Relaxed structures from a DFT study of interstitial Au in As2Te3 (C2/m)

They can include metastable forms and reference structures, such as a clean host or a free molecule. Learned potentials proposed many of the starting structures, and made any amorphous part.

A periodic cell (As40AuTe60, charge -1), relaxed in r2SCAN+rVV10:
101
Lattice="-14.6132 0 -0.0479 -6.4507 10.0542 -9.9761 -6.4507 -10.0542 -9.9761" pbc="T T T"
Te -14.808 0.004 -19.617
As -17.364 0.023 -18.562
Te -12.74 -1.914 -17.375
Te -19.941 -0.011 -17.069
Te -12.63 2.018 -17.088
Te -16.366 -2.006 -16.579
Te -23.749 -0.057 -16.61
Te -16.441 2.024 -16.612
As -12.876 -4.011 -15.747
As -11.617 -0.053 -15.67
As -18.877 2.008 -15.573
As -18.797 -2.001 -15.523
As -11.519 4.008 -15.533
Au -10.549 -3.995 -14.971
As -15.335 -4.017 -14.51
As -15.138 -0.006 -14.424
As -22.418 1.99 -14.403
As -15.072 4.004 -14.393
As -22.474 -1.987 -14.262
Te -17.58 0.004 -13.399
Te -17.532 4.028 -13.379
Te -10.243 1.98 -13.326
Te -10.237 6.032 -13.329
Te -10.277 -6.072 -13.192
Te -17.801 -4.015 -13.232
Te -10.296 -1.946 -13.172
Te -14.097 -5.995 -12.952
Te -14.109 -2.038 -12.953
Te -14.011 2.006 -12.891
Te -21.32 4.008 -12.926
Te -13.979 6.038 -12.92
Te -21.412 -4.007 -12.755
Te -21.316 0.005 -12.841
As -16.687 -2.037 -11.453
As -16.6 6.023 -11.471
As -16.672 -6 -11.443
As -16.621 2.008 -11.413
As -9.301 4.016 -11.41
As -9.298 8.035 -11.394
As -9.289 -8.053 -11.311
As -9.361 -4.007 -11.317
As -9.284 0.022 -11.298
Te -19.163 1.978 -10.367
Te -19.115 6.03 -10.374
Te -11.866 -8.057 -10.304
Te -19.18 -6.042 -10.256
Te -11.929 -4.014 -10.263
Te -19.183 -1.989 -10.252
Te -11.865 0.024 -10.299
Te -11.838 4.043 -10.306
Te -11.837 8.025 -10.305
Te -15.609 4 -9.768
Te -15.615 8.078 -9.765
Te -15.663 -8.047 -9.706
Te -15.674 -4.014 -9.719
Te -15.659 0.014 -9.702
Te -8.297 6.035 -9.712
Te -8.376 -6.017 -9.601
Te -8.37 -2.01 -9.593
Te -8.35 2.021 -9.638
As -18.2 -8.089 -8.629
As -10.939 -6.007 -8.553
As -18.194 -4.016 -8.569
As -18.194 0.06 -8.626
As -10.909 2.004 -8.586
As -18.095 4.129 -8.565
As -10.863 6.032 -8.552
As -18.087 7.949 -8.575
As -10.934 -2.016 -8.54
Te -6.262 3.933 -7.368
Te -13.527 -6.028 -7.111
Te -13.518 -1.993 -7.103
Te -6.161 0.013 -7.085
Te -13.476 2.041 -7.095
Te -13.366 6.04 -7.115
Te -6.156 -4.011 -7.047
Te -16.918 6.038 -6.956
Te -17.242 -6.054 -6.628
Te -10.007 -4.016 -6.647
Te -17.228 -1.985 -6.619
Te -9.979 0.001 -6.64
Te -17.264 2.076 -6.641
Te -9.905 4.028 -6.614
As -5.117 2.072 -5.657
As -12.443 -4.014 -5.59
As -12.409 0.026 -5.584
As -12.339 4.034 -5.557
As -5.053 -1.979 -5.546
As -15.969 -4.023 -4.473
As -8.627 -1.993 -4.419
As -15.964 0.016 -4.432
As -8.668 2.015 -4.434
As -16 4.01 -4.285
Te -11.086 -2.009 -3.41
Te -3.792 0.04 -3.365
Te -11.117 2.022 -3.425
Te -14.869 -2.006 -2.955
Te -7.557 0.004 -2.908
Te -14.862 2.012 -2.861
As -10.183 0.007 -1.446
Te -12.717 0.036 -0.399

A periodic cell (As20AuTe30, charge -1), relaxed in r2SCAN+rVV10 with forces of up to 0.13 eV/Å left:
51
Lattice="-0.8559 0 9.9521 7.3066 -10.0542 0.0239 7.3066 10.0542 0.0239" pbc="T T T"
Te 5.544 2.003 0.158
Te 5.472 -5.963 0.256
Te 5.337 -2.012 0.296
Te 5.46 5.975 0.346
Te 12.635 -0.079 0.458
As 10.25 -4.09 1.445
As 2.814 -2.039 1.351
As 10.128 -0.163 1.436
As 2.939 1.933 1.496
As 10.284 3.943 1.498
Te 7.262 -0.089 2.742
Te 7.868 -7.942 2.857
Te 7.587 -4.189 2.926
Te 7.696 3.872 2.875
Te 7.528 7.927 2.877
Te 11.832 2.106 3.103
Te 3.823 -4.032 3.418
Te 10.904 -1.962 3.421
Te 3.769 -0.036 3.415
Te 4.046 4.03 3.382
As 8.398 -2.079 4.254
As 1.249 -0.113 4.329
As 8.695 6.013 4.38
As 8.98 -6.061 4.541
As 7.963 1.756 4.468
Au 10.34 0.935 4.942
As 12.856 0.231 5.384
As 4.744 -2.088 5.545
As 5.169 -6.002 5.574
As 5.072 2.036 5.578
As 5.079 6.067 5.647
Te 9.93 -3.946 6.584
Te 2.336 -2.021 6.621
Te 2.59 2.046 6.595
Te 10.046 3.938 6.617
Te 5.916 -0.119 7.01
Te 6.316 -7.988 7.058
Te 6.077 -3.899 7.077
Te 6.182 4.088 7.054
Te 6.036 8.193 7.107
Te 9.396 -0.053 7.189
As 3.516 -4.15 8.515
As 3.602 3.971 8.526
As 10.928 -1.959 8.585
As 3.619 0.004 8.599
As 10.822 1.918 8.593
Te 8.415 -6.048 9.681
Te 8.403 2.109 9.668
Te 8.34 5.946 9.727
Te 8.328 -2.096 9.785
Te 0.998 0.025 9.778

A periodic cell (As20AuTe30, charge -1), relaxed in r2SCAN+rVV10 with forces of up to 0.13 eV/Å left:
51
Lattice="-0.8559 0 9.9521 7.3066 -10.0542 0.0239 7.3066 10.0542 0.0239" pbc="T T T"
Te 5.584 -2 0.229
Te 5.371 -6.091 0.329
Te 5.397 2.052 0.315
Te 12.595 -0.002 0.429
Te 5.27 6.05 0.456
As 3.14 -1.975 1.263
As 10.037 -0.01 1.363
As 2.89 2.038 1.35
As 10.201 3.974 1.433
As 10.042 -4.025 1.457
Te 7.679 8.002 2.411
Te 7.3 -4.118 2.714
Te 7.288 0.074 2.682
Te 7.46 4.045 2.715
Te 7.504 -8.056 2.768
Te 3.811 0.047 3.302
Te 3.69 -4.051 3.361
Te 10.678 -2.003 3.419
Te 10.879 1.951 3.392
Te 3.616 4.081 3.37
As 8.157 -1.978 4.128
As 1.298 -0.051 4.088
As 8.498 6.078 4.106
As 8.438 -6.027 4.215
Au 13.264 -1.16 4.21
As 8.402 2.016 4.194
As 5.192 -6.02 5.637
As 5.272 -1.94 5.679
As 5.283 2.018 5.701
As 5.347 6.078 5.886
As 12.646 -0.11 6.306
Te 10.128 -4.001 6.602
Te 2.797 -1.997 6.553
Te 10.07 -0.055 6.556
Te 2.798 2.028 6.561
Te 10.039 4.032 6.618
Te 6.287 -4.021 7.025
Te 6.31 0.034 7.144
Te 6.275 3.973 7.236
Te 6.341 -7.712 7.259
Te 6.321 7.811 7.62
As 3.656 -4.072 8.499
As 3.638 0.051 8.467
As 10.847 2.018 8.526
As 3.541 4.05 8.548
As 10.823 -2.056 8.685
Te 8.315 -6.036 9.61
Te 8.262 -2.041 9.605
Te 1.132 0.005 9.552
Te 8.308 2.04 9.582
Te 8.465 6.021 9.621

A periodic cell (As20AuTe30, net moment 1 μB), relaxed in r2SCAN+rVV10:
51
Lattice="-0.8559 0 9.9521 7.3066 -10.0542 0.0239 7.3066 10.0542 0.0239" pbc="T T T"
Te 5.314 -6.021 0.382
Te 12.608 0.01 0.387
Te 5.318 6.049 0.379
Te 5.358 -1.989 0.458
Te 5.357 2.025 0.456
As 2.825 -2.004 1.421
As 2.821 2.028 1.412
As 10.099 -4.08 1.453
As 10.102 0.006 1.519
As 10.095 4.1 1.465
Te 7.292 -7.951 2.619
Te 7.295 7.964 2.622
Te 7.383 -4.001 2.78
Te 7.386 4.024 2.799
Te 7.407 0.011 2.872
Te 3.523 -3.954 3.361
Te 10.915 -2.045 3.413
Te 3.497 0.018 3.431
Te 10.919 2.066 3.419
Te 3.516 3.984 3.356
As 0.961 0.012 3.994
As 8.325 -6.047 4.197
As 8.335 6.073 4.211
As 8.431 -2.018 4.28
As 8.439 2.033 4.289
As 12.303 0.017 5.727
As 5.352 -5.981 5.813
As 5.36 6.005 5.812
As 5.667 -1.977 5.961
As 5.677 1.999 5.963
Te 3.096 -1.977 6.478
Te 3.104 2.011 6.473
Te 10.155 -4.079 6.575
Au 0.936 0.026 6.596
Te 9.892 0.013 6.636
Te 10.147 4.11 6.58
Te 6.155 -8.099 7.223
Te 6.156 8.127 7.215
Te 6.446 -4.091 7.403
Te 6.45 4.116 7.41
Te 6.501 0.009 7.575
As 3.577 -4.005 8.555
As 10.741 -2.003 8.635
As 3.713 0.012 8.648
As 3.583 4.027 8.553
As 10.741 2.02 8.653
Te 1.068 0.013 9.483
Te 8.365 -6.071 9.572
Te 8.364 6.094 9.58
Te 8.259 -2.026 9.71
Te 8.255 2.049 9.716

A periodic cell (As20AuTe30, net moment 1 μB), relaxed in r2SCAN+rVV10:
51
Lattice="-0.8559 0 9.9521 7.3066 -10.0542 0.0239 7.3066 10.0542 0.0239" pbc="T T T"
Te 5.386 -6.013 0.342
Te 5.482 -2.003 0.326
Te 12.741 0.037 0.413
Te 5.322 2.008 0.403
Te 5.41 6.088 0.429
As 2.748 1.969 1.242
As 10.154 3.987 1.344
As 10.164 -3.896 1.364
As 10.224 0.023 1.384
As 3.123 -2.028 1.539
Te 7.333 -3.956 2.578
Te 7.36 0.038 2.627
Te 7.405 -8.039 2.713
Te 7.457 4.051 2.737
Te 7.596 8.059 2.768
Te 3.53 4.041 3.296
Te 3.778 -4.064 3.358
Te 10.782 -1.99 3.427
Te 3.688 0.078 3.393
Te 10.898 1.98 3.43
As 8.351 -5.958 4.109
As 8.222 -1.983 4.141
As 1.219 0.081 4.208
As 8.395 1.992 4.165
As 8.597 5.985 4.255
Au 5.889 7.272 4.687
As 4.911 5.132 5.473
As 5.249 -1.987 5.73
As 5.37 -5.995 5.807
As 12.85 0.172 5.86
As 5.459 2.044 5.937
Te 10.306 0.017 6.549
Te 2.76 -1.977 6.592
Te 2.911 2.048 6.599
Te 10.171 4.029 6.593
Te 10.083 -4.043 6.672
Te 6.439 8.179 7.216
Te 6.273 -3.949 7.252
Te 6.319 -0.092 7.306
Te 6.42 -7.882 7.407
Te 6.425 3.963 7.508
As 11.05 -2.014 8.437
As 3.56 -4.034 8.535
As 3.565 0.031 8.503
As 10.977 1.99 8.572
As 3.641 4.045 8.662
Te 8.438 -1.965 9.505
Te 8.36 -5.994 9.593
Te 1.047 -0.031 9.576
Te 8.396 2.006 9.553
Te 8.377 6.074 9.669

A periodic cell (As40AuTe60, net moment 1 μB), relaxed in r2SCAN+rVV10:
101
Lattice="-14.6132 0 -0.0479 -6.4507 10.0542 -9.9761 -6.4507 -10.0542 -9.9761" pbc="T T T"
Te -14.813 0.017 -19.615
As -17.351 -0.018 -18.555
Te -12.653 -1.985 -17.084
Te -19.961 0.008 -17.089
Te -12.683 2.007 -17.133
Te -23.754 0.035 -16.665
Te -16.423 -2.001 -16.625
Te -16.429 1.992 -16.609
As -11.594 4.005 -15.651
As -11.566 -3.997 -15.566
As -18.866 -1.993 -15.599
As -11.572 0.016 -15.599
As -18.862 2.006 -15.575
As -22.633 5.223 -14.502
As -22.423 -2.021 -14.393
As -15.077 3.989 -14.355
As -15.06 -4.023 -14.339
As -15.065 -0.01 -14.334
As -22.261 1.904 -14.202
Te -17.528 4.01 -13.363
Te -10.26 -6.018 -13.33
Te -17.509 -4.001 -13.345
Te -10.252 -1.988 -13.323
Te -17.509 -0.004 -13.335
Te -10.15 2 -13.281
Te -10.226 5.972 -13.268
Te -21.344 -4.005 -12.893
Te -14.009 -6.032 -12.836
Te -14 -2.007 -12.812
Te -21.281 -0.129 -12.782
Te -14.001 1.998 -12.823
Te -14.014 6.008 -12.849
Te -21.22 3.868 -12.656
As -9.349 -8.062 -11.354
As -16.622 -6.026 -11.416
As -9.353 -4.062 -11.404
As -16.614 -2.014 -11.396
As -9.326 0 -11.355
As -16.624 1.993 -11.393
As -16.626 6.015 -11.403
As -9.232 8.009 -11.445
As -9.307 3.972 -11.296
Te -19.19 -6.028 -10.396
Te -19.173 -2.009 -10.355
Te -11.876 -8.044 -10.289
Te -11.845 -4.006 -10.264
Te -19.18 2.025 -10.34
Te -11.84 3.995 -10.261
Te -19.167 6.035 -10.325
Te -11.84 8.029 -10.323
Te -11.829 -0.01 -10.248
Te -15.685 -8.044 -9.697
Te -8.374 -6.037 -9.666
Te -15.661 -4.021 -9.663
Te -8.3 -2.044 -9.669
Te -15.671 0.003 -9.651
Te -15.665 4.023 -9.67
Te -15.658 8.041 -9.683
Te -8.355 1.985 -9.582
Te -8.322 6.049 -9.634
As -18.264 -8.063 -8.709
As -10.895 -6.05 -8.552
As -18.219 -4.014 -8.632
As -10.74 -2.029 -8.556
As -18.23 0.017 -8.608
As -18.21 4.037 -8.595
As -10.874 6.086 -8.59
As -18.191 8.075 -8.594
As -10.889 2.029 -8.516
Te -13.488 -6.027 -7.08
Te -6.209 -4.024 -7.133
Te -13.404 -1.975 -7.139
Te -6.223 0.003 -7.107
Te -13.475 2.042 -7.075
Te -6.201 4.037 -7.099
Te -13.495 6.048 -7.109
Te -17.342 -6.117 -6.809
Te -9.882 -4.061 -6.651
Te -17.363 -2.011 -6.732
Te -17.31 1.996 -6.672
Te -17.299 6.054 -6.673
Te -9.926 0.016 -6.592
Te -9.948 4.039 -6.605
As -12.322 -4.047 -5.593
As -5.152 -2.018 -5.6
As -12.354 0.051 -5.583
As -5.128 2.015 -5.606
As -12.386 4.066 -5.59
Au -15.024 -2.771 -5.159
As -8.638 -2.043 -4.393
As -8.637 2.008 -4.401
As -15.97 4.059 -4.41
As -15.826 0.122 -4.251
Te -11.078 -2.025 -3.38
Te -3.724 -0.003 -3.352
Te -11.07 2.021 -3.375
Te -7.567 -0.014 -2.879
Te -14.867 2.177 -2.814
Te -14.738 -1.738 -2.665
As -10.159 -0.021 -1.456
Te -12.732 -0.017 -0.397

A periodic cell (As40AuTe60, charge +2, net moment 1 μB), relaxed in r2SCAN+rVV10:
101
Lattice="-14.6132 0 -0.0479 -6.4507 10.0542 -9.9761 -6.4507 -10.0542 -9.9761" pbc="T T T"
Te -14.813 -0.01 -19.638
As -17.349 0.004 -18.531
Te -12.662 -2.008 -17.089
Te -19.93 0.02 -17.073
Te -12.722 1.985 -17.136
Te -23.784 0.007 -16.671
Te -16.429 -2.035 -16.613
Te -16.381 1.956 -16.569
As -11.573 -4.009 -15.561
As -18.867 -2.017 -15.597
As -11.603 0.007 -15.589
As -11.745 4.037 -15.633
As -18.812 1.974 -15.525
As -22.442 -2.025 -14.427
As -15.064 -0.018 -14.352
As -22.43 1.998 -14.402
As -15.049 3.999 -14.351
As -15.061 -4.043 -14.331
Te -17.499 4.014 -13.353
Te -10.218 6.039 -13.357
Te -10.262 -6.041 -13.34
Te -17.508 -4.022 -13.346
Te -10.257 -2.011 -13.333
Te -17.509 -0.024 -13.324
Te -10.252 2.017 -13.319
Te -21.349 -4.038 -12.939
Te -21.353 -0.017 -12.916
Te -14 -6.052 -12.811
Te -14.009 -2.036 -12.805
Te -13.997 1.972 -12.818
Te -21.272 3.931 -12.815
Te -13.981 6.018 -12.839
As -9.34 -8.098 -11.403
As -16.62 -6.092 -11.431
As -9.301 -4.038 -11.406
As -16.627 -1.974 -11.426
As -9.337 0.021 -11.405
As -16.593 2.009 -11.383
As -9.346 4.011 -11.377
As -16.609 6.022 -11.403
As -9.348 8.026 -11.361
Te -19.182 -6.03 -10.395
Te -19.191 -2.018 -10.395
Te -19.182 2.032 -10.388
Te -19.17 6.032 -10.373
Te -11.857 -8.029 -10.271
Te -11.823 -4.027 -10.254
Te -11.857 -0.02 -10.279
Te -11.866 4.012 -10.305
Te -11.87 8.05 -10.299
Te -8.316 -6.046 -9.693
Te -8.316 -2.002 -9.705
Te -8.362 2.018 -9.665
Te -15.665 4.022 -9.658
Te -8.357 6.029 -9.651
Te -15.663 8.037 -9.657
Te -15.689 -8.046 -9.641
Te -15.661 -4.025 -9.638
Te -15.69 -0.005 -9.64
As -18.265 -8.066 -8.658
As -18.296 -4.009 -8.709
As -18.262 0.05 -8.664
As -10.806 -6.02 -8.589
As -10.81 -1.997 -8.588
As -10.896 2.031 -8.565
As -18.231 4.04 -8.627
As -10.894 6.045 -8.569
As -18.23 8.05 -8.625
Te -6.279 -4.01 -7.211
Te -13.414 -6.023 -7.075
Te -13.417 -2.002 -7.061
Te -6.277 0.046 -7.15
Te -13.479 2.023 -7.091
Te -6.209 4.042 -7.119
Te -13.493 6.047 -7.137
Au -15.449 -4.026 -6.794
Te -17.437 -6.115 -6.678
Te -17.433 -1.941 -6.682
Te -17.329 1.998 -6.702
Te -17.315 6.032 -6.693
Te -9.846 -4.029 -6.617
Te -9.928 0.038 -6.599
Te -9.973 4.033 -6.644
As -5.291 -2.002 -5.656
As -5.148 2.032 -5.614
As -12.409 4.058 -5.619
As -12.236 -4.008 -5.541
As -12.352 0.07 -5.55
As -15.994 4.001 -4.453
As -8.603 -2.026 -4.383
As -15.979 -0.014 -4.424
As -8.608 1.986 -4.374
As -15.831 -4.025 -4.2
Te -11.051 -2.007 -3.383
Te -11.06 2.03 -3.352
Te -3.798 -0.007 -3.345
Te -14.903 2.002 -2.937
Te -14.825 -1.933 -2.825
Te -7.543 -0.004 -2.847
As -10.147 -0.019 -1.4
Te -12.736 -0.024 -0.411

A periodic cell (As40AuTe60, charge +2, net moment 1 μB), relaxed in r2SCAN+rVV10:
101
Lattice="-14.6132 0 -0.0479 -6.4507 10.0542 -9.9761 -6.4507 -10.0542 -9.9761" pbc="T T T"
Te -14.796 0.008 -19.602
As -17.377 0.031 -18.567
Te -19.946 0.022 -17.132
Te -12.596 -1.987 -16.974
Te -16.424 -1.984 -16.607
Te -23.687 -0.004 -16.606
Te -16.473 2.005 -16.609
Te -12.887 2.072 -16.532
As -11.53 -4.028 -15.558
As -18.87 -1.979 -15.607
As -18.918 2.044 -15.612
As -11.496 4.202 -15.488
As -11.4 -0.077 -15.335
As -15.076 -4.006 -14.418
As -22.374 -2.017 -14.393
As -22.39 1.972 -14.392
As -15.095 -0.005 -14.349
As -15.124 4.002 -14.345
Te -17.498 -4.006 -13.355
Te -10.188 -6.037 -13.328
Te -10.203 -2.045 -13.321
Te -17.533 0.015 -13.329
Te -10.204 2.024 -13.299
Te -17.553 4.029 -13.324
Te -10.212 6.059 -13.294
Te -13.992 -6.029 -12.913
Te -21.289 -4.037 -12.888
Te -14.006 -2.007 -12.862
Te -21.305 -0.013 -12.881
Te -21.301 4.005 -12.877
Te -14.026 2.007 -12.82
Te -13.999 5.992 -12.843
As -16.567 -5.967 -11.485
As -9.281 -8.057 -11.39
As -16.581 -1.967 -11.415
As -9.295 -0.004 -11.38
As -16.611 2.014 -11.401
As -16.578 5.985 -11.398
As -9.301 8.032 -11.371
As -9.25 -4.075 -11.341
As -9.26 4.021 -11.327
Te -19.08 -5.979 -10.352
Te -19.143 -1.97 -10.355
Te -11.836 -8.039 -10.337
Te -11.822 -4.028 -10.321
Te -11.838 0 -10.307
Te -19.159 2.017 -10.319
Te -11.829 4.028 -10.292
Te -19.14 5.973 -10.323
Te -11.848 8.034 -10.32
Te -15.559 -8.023 -9.731
Te -15.625 -3.987 -9.697
Te -15.629 0.024 -9.677
Te -15.618 4.009 -9.665
Te -15.648 8.027 -9.677
Te -8.314 -6.037 -9.618
Te -8.321 -2.019 -9.643
Te -8.326 1.998 -9.647
Te -8.312 6.045 -9.626
Au -20.296 -8.863 -8.933
As -18.176 -3.906 -8.666
As -10.876 -6.016 -8.585
As -10.868 -2.005 -8.59
As -18.176 0.05 -8.598
As -10.879 2.012 -8.574
As -18.172 4.019 -8.597
As -10.873 6.049 -8.57
As -18.21 7.986 -8.647
As -17.947 -7.811 -8.53
Te -13.496 -5.996 -7.166
Te -6.171 -3.968 -7.099
Te -13.469 -1.983 -7.126
Te -6.159 0.038 -7.112
Te -13.453 2.023 -7.111
Te -6.153 4.022 -7.103
Te -13.464 6.044 -7.129
Te -17.24 -5.967 -6.652
Te -17.25 -2.001 -6.668
Te -9.935 -0.009 -6.65
Te -17.239 1.998 -6.652
Te -17.263 6.06 -6.698
Te -9.968 -4.036 -6.646
Te -9.936 4.025 -6.642
As -12.414 -4.001 -5.637
As -5.084 -1.954 -5.611
As -12.366 0.016 -5.606
As -5.075 2.033 -5.591
As -12.372 4.04 -5.608
As -15.943 -4.053 -4.386
As -8.573 -2.051 -4.415
As -15.916 -0.02 -4.419
As -8.626 2.003 -4.444
As -15.91 4.005 -4.416
Te -11.008 -2.02 -3.408
Te -11.049 2.018 -3.394
Te -3.732 0.006 -3.334
Te -14.838 -2.063 -2.921
Te -7.532 -0.013 -2.909
Te -14.833 1.999 -2.913
As -10.105 -0.04 -1.487
Te -12.782 -0.37 -0.755

A periodic cell (As20AuTe30, charge +1), relaxed in r2SCAN+rVV10 with forces of up to 0.14 eV/Å left:
51
Lattice="-0.8559 0 9.9521 7.3066 -10.0542 0.0239 7.3066 10.0542 0.0239" pbc="T T T"
Te 5.352 -6.053 0.293
Te 5.369 -1.971 0.311
Te 5.517 6.042 0.297
Te 12.697 0.027 0.386
Te 5.418 2.037 0.379
As 2.897 -2.003 1.393
As 10.154 0.002 1.429
As 2.869 2.031 1.401
As 10.194 4.049 1.428
As 10.337 -4.023 1.493
Te 7.353 8.063 2.592
Te 7.391 4.003 2.683
Te 7.55 -7.953 2.787
Te 7.725 -4.025 2.8
Te 7.563 -0.056 2.838
Te 4.218 -4.008 2.892
Te 11.144 -1.991 3.386
Te 3.604 -0.037 3.409
Te 10.978 2.077 3.399
Te 3.843 4.015 3.368
As 1.118 -0.014 4.173
As 8.691 -6.031 4.328
As 8.691 -2.003 4.332
As 8.536 2.004 4.287
As 7.644 6.058 4.268
Au 2.717 -3.962 4.972
As 5.224 6.064 5.74
As 5.214 -6.043 5.8
As 5.236 -1.96 5.822
As 12.567 0.042 5.761
As 5.347 2.01 5.763
Te 10.072 -0.008 6.528
Te 2.853 2.043 6.514
Te 10.025 -4.01 6.687
Te 2.716 -1.866 6.66
Te 10 3.939 6.653
Te 6.288 -8.019 7.247
Te 6.341 4.065 7.192
Te 6.317 8.069 7.171
Te 6.238 -4.009 7.255
Te 6.341 -0.002 7.28
As 3.485 -3.998 8.548
As 3.593 4.046 8.511
As 10.924 -2.029 8.61
As 3.658 0.118 8.661
As 10.901 1.942 8.652
Te 1.105 0.091 9.585
Te 8.376 1.964 9.632
Te 8.312 6.058 9.598
Te 8.418 -6 9.652
Te 8.416 -2.038 9.669

A periodic cell (As40AuTe60, charge +1), relaxed in r2SCAN+rVV10:
101
Lattice="-14.6132 0 -0.0479 -6.4507 10.0542 -9.9761 -6.4507 -10.0542 -9.9761" pbc="T T T"
Te -14.778 -0.044 -19.629
As -17.353 -0.017 -18.555
Te -12.702 -1.944 -17.283
Te -19.912 -0.02 -17.098
Te -12.598 2.005 -17.048
Te -16.367 -2.028 -16.629
Te -23.718 -0.069 -16.637
Te -16.419 1.999 -16.617
As -12.589 -4.004 -15.673
As -18.789 -2.02 -15.558
As -11.535 -0.015 -15.568
As -18.857 1.991 -15.595
As -11.489 4.015 -15.534
Au -10.227 -4.023 -14.954
As -15.163 -4.04 -14.37
As -15.093 -0.023 -14.403
As -22.411 1.971 -14.416
As -15.078 3.995 -14.416
As -22.383 -1.995 -14.25
Te -17.537 -0.026 -13.41
Te -10.241 1.96 -13.36
Te -17.517 4.012 -13.389
Te -10.241 6.04 -13.351
Te -17.643 -4.025 -13.331
Te -10.223 -1.946 -13.17
Te -10.219 -6.077 -13.146
Te -14.028 -6.028 -12.887
Te -14.026 -2.026 -12.892
Te -14.006 1.997 -12.888
Te -21.347 4.004 -12.936
Te -14.001 6.027 -12.922
Te -21.301 -4.015 -12.754
Te -21.28 0.019 -12.841
As -16.601 1.971 -11.452
As -16.612 6.019 -11.535
As -16.626 -6.033 -11.401
As -16.644 -2.032 -11.401
As -9.318 4.025 -11.426
As -9.301 8.028 -11.422
As -9.25 -8.089 -11.277
As -9.256 0.027 -11.263
As -9.304 -4.034 -11.248
Te -19.144 1.99 -10.375
Te -19.132 6.037 -10.434
Te -11.838 -8.05 -10.289
Te -19.148 -6.037 -10.279
Te -11.859 -4.016 -10.251
Te -19.159 -1.995 -10.27
Te -11.837 0.019 -10.282
Te -11.856 4.039 -10.314
Te -11.845 8.027 -10.311
Te -15.614 3.976 -9.797
Te -8.301 6.031 -9.753
Te -15.629 8.081 -9.773
Te -15.645 -8.04 -9.703
Te -15.646 -4.015 -9.69
Te -15.646 -0.001 -9.709
Te -8.328 -6.041 -9.578
Te -8.332 -1.983 -9.571
Te -8.354 2.061 -9.645
As -18.098 4.103 -8.668
As -18.186 -8.088 -8.614
As -18.18 -4.012 -8.559
As -18.188 0.068 -8.609
As -10.918 2.046 -8.58
As -10.861 6.039 -8.583
As -18.114 7.989 -8.65
As -10.908 -6.034 -8.537
As -10.906 -1.992 -8.526
Te -6.216 3.996 -7.346
Te -13.48 -6.028 -7.115
Te -6.134 -4.002 -7.053
Te -13.481 -1.999 -7.116
Te -6.152 0.042 -7.07
Te -13.473 2.049 -7.101
Te -16.845 6.034 -7.085
Te -13.354 6.019 -7.144
Te -17.232 -6.055 -6.656
Te -17.271 2.09 -6.66
Te -9.97 -4.017 -6.634
Te -17.23 -1.979 -6.639
Te -9.982 0.023 -6.633
Te -9.898 4.029 -6.642
As -12.407 -4.013 -5.601
As -5.043 -1.966 -5.555
As -12.419 0.037 -5.609
As -5.095 2.076 -5.614
As -12.32 4.037 -5.572
As -15.983 -4.033 -4.491
As -8.633 -2.001 -4.44
As -15.952 0.019 -4.439
As -8.659 2.013 -4.418
As -15.92 4.004 -4.26
Te -11.069 -1.999 -3.408
Te -3.776 0.063 -3.373
Te -11.094 2.037 -3.416
Te -14.883 -2.011 -2.973
Te -7.565 -0.003 -2.904
Te -14.833 1.988 -2.845
As -10.159 0.014 -1.468
Te -12.697 0.018 -0.394

A periodic cell (As20AuTe30, net moment 1 μB), relaxed in r2SCAN+rVV10:
51
Lattice="-0.8559 0 9.9521 7.3066 -10.0542 0.0239 7.3066 10.0542 0.0239" pbc="T T T"
Te 5.411 -6.054 0.301
Te 5.428 -1.979 0.312
Te 5.527 6.052 0.262
Te 12.71 0.022 0.381
Te 5.437 2.031 0.376
As 2.958 -2.055 1.425
As 10.137 0.045 1.366
As 2.864 2.002 1.354
As 10.373 -4.015 1.526
As 10.251 4.099 1.453
Te 7.438 4.009 2.649
Te 7.426 8.088 2.624
Te 7.604 -7.958 2.844
Te 4.228 -4.02 2.938
Te 7.802 -4.018 2.877
Te 7.589 -0.063 2.851
Te 11.221 -1.963 3.396
Te 3.681 -0.055 3.409
Te 10.994 2.084 3.416
Te 3.923 3.999 3.375
As 1.2 -0.026 4.188
As 8.525 2.048 4.228
As 7.562 6.056 4.292
As 8.785 -6.037 4.377
As 8.774 -1.98 4.368
Au 2.658 -3.961 4.98
As 5.03 6.06 5.55
As 12.537 0.034 5.72
As 5.29 2.009 5.719
As 5.148 -6.048 5.785
As 5.134 -1.973 5.8
Te 2.806 2.026 6.539
Te 10.055 0.009 6.564
Te 9.892 -4.012 6.746
Te 2.65 -1.896 6.731
Te 9.964 3.95 6.717
Te 6.227 4.096 7.088
Te 6.213 8.027 7.074
Te 6.279 -8.028 7.215
Te 6.179 -4.01 7.228
Te 6.311 -0.004 7.23
As 3.587 4.074 8.497
As 3.516 -4.013 8.565
As 10.896 -2.018 8.559
As 3.7 0.094 8.685
As 10.951 1.959 8.677
Te 1.12 0.068 9.592
Te 8.388 1.972 9.611
Te 8.339 6.049 9.636
Te 8.421 -5.989 9.709
Te 8.403 -2.043 9.71
